DFT results

## RuIr (P-6m2, no. 187)
DFT (PBEsol) results
volume per atom: 13.7 Å3/atom

## AuMg3 (P63/mmc)
EAM (force field) results
volume per atom: 20.6 Å3/atom
expt.: volume 19.72 Å³/atom (diffraction)